Simulation summary

Q: What does PBE0@PBE give for CuAu-ordered Ga2AsP (biaxial ε_∥ = -3%, (001) plane)?
A: The calculated band gap is 2.17 eV.
In the lab, unstrained Ga2AsP (alloy, F-43m) shows a band gap of 2.0 eV (300 K).